Task: estimate the r2SCAN+rVV10 result for magnesium oxide.
Answer: lattice constant a 4.195 Å
In experiments on it, a = 4.212 Å (single crystal).

Q: What does r2SCANh give for RbAg₂SbS₄ (P3₂21, trigonal)?
A: The lattice constant a is 6.669 Å and the lattice constant c is 16.754 Å.
When it is measured, a = 6.63, c = 16.7 Å (diffraction).

Task: estimate the r2SCAN-L result for β-nickel(II) sulfide.
Answer: spin moment of Ni 0.00 μB
In the lab, NiS (NiAs type, P63/mmc) shows an ordered moment of 1.66 μB (for Ni, 4.2 K, neutron diffraction).

Q: What does BLYP give for GdAg2 (I4/mmm)?
A: The spin moment of Gd is 6.94 μB.

Q: What does r2SCAN+D4 give for orthorhombic silicon phosphide?
A: The volume is 21 Å³ per atom.
When it is measured, the volume is 20.64 Å³/atom (293 K, diffraction).

Task: estimate the MS2 result for corundum (alumina).
Answer: elastic constant C33 495 GPa, elastic constant C44 149 GPa and elastic constant C66 166 GPa
Experiment gives Al2O3 (R-3c) a C33 of 490.2 GPa (corundum, single crystal, 298 K), a C44 of 146 GPa (sapphire, 293 K) and a C66 of 167 GPa (trigonal, single crystal).

Q: What does r²SCAN give for hcp magnesium?
A: The bulk modulus is 40 GPa.
In the lab, it shows a bulk modulus of 35.4 GPa (isothermal).

Task: estimate the r²SCAN result for double perovskite barium magnesium tungstate (Fm3̄m, cubic).
Answer: volume 13 Å³ per atom
In the lab, it shows a volume of 13.35 Å³/atom (diffraction).

Q: What does HSE06+D3 give for Ca₃Fe₂Si₃O₁₂ (Ia3̄d, cubic)?
A: The calculated band gap is 4.0 eV.

Q: What does MS2 give for perovskite KCoF3 (Pm-3m) (remark: without LO-TO splitting)?
A: The highest zone-center phonon frequency is 430 cm⁻¹.
As measured, it has a highest zone-centre phonon of 423 cm⁻¹ (at room temperature, by infrared reflectivity, on a single crystal).

Task: estimate the B3LYP result for strontium nitrate (Pa3̄, cubic).
Answer: static dielectric constant 7
Experiment gives Sr(NO3)2 (Pa-3) a static permittivity of 5.18 (Sr(NO3)2 structure, single crystal, 298 K).

Q: What does PBE0 give for KEuSiS4 (P21)?
A: The lattice constant a is 6.528 Å, the lattice constant b is 6.682 Å, the lattice constant c is 8.672 Å and the cell angle β is 106.88 degrees.

Q: What does HSE06+D3 give for Ru2VSi (Fm-3m)?
A: The calculated band gap is 0.0 eV.

Task: estimate the HSEsol result for Ti2AlC MAX phase (P63/mmc).
Answer: elastic constant C33 314 GPa, elastic constant C44 129 GPa and elastic constant C66 142 GPa

Task: estimate the GGA-PBE result for TbScO3 (Pnma).
Answer: volume 13 Å³ per atom
Experiment gives it a volume of 12.39 Å³/atom (diffraction).

Q: What does vdW-DF2 give for LaOs2 (P63/mmc)?
A: The volume is 21 Å³ per atom.
When LaOs2 (Fd-3m) is measured, the volume is 19.29 Å³/atom (diffraction).